Computed values

TbN [Fm-3m]; revTPSS; aggregate shear modulus 126 GPa; isotropic Young's modulus 301 GPa; ν (polycrystalline) 0.197; elastic stiffness c11 350 GPa; elastic stiffness c12 73.4 GPa; elastic stiffness c13 73.4 GPa
double perovskite strontium yttrium niobate; BLYP; cell parameter a 5.887 Å; unit-cell parameter b 5.986 Å; c 10.220 Å; beta 124.98 degrees
rock-salt TiN [Fm-3m]; revTPSS; average volume per atom 9.5 A^3/atom; vs experiment: volume 9.51 Å³/atom (diffraction)
beryllium telluride [No. 216]; vdW-DF-cx; elastic stiffness c33 96.5 GPa; elastic stiffness c44 48.9 GPa; elastic stiffness c66 48.9 GPa
Ti<sub>2</sub>GaN MAX phase; rVV10; aggregate shear modulus 107 GPa; isotropic Young's modulus 261 GPa; ν (polycrystalline) 0.220; elastic stiffness c11 292 GPa; elastic stiffness c12 75.3 GPa; elastic stiffness c13 97.2 GPa
rutile GeO2 [P42/mnm]; optB88-vdW; theoretical VBM–CBM gap 1.33 eV; vs experiment: band gap 4.68 eV (rutile)
chalcopyrite cadmium germanium phosphide [No. 122]; DFT (LDA); cell parameter a 5.653 Å; c 10.774 Å; vs experiment: a = 5.741, c = 10.775 Å (chalcopyrite, 298 K)
α-lithia, with r2SCAN cell and atomic positions; QSGW with the vertex; theoretical minimum direct energy gap 9.56 eV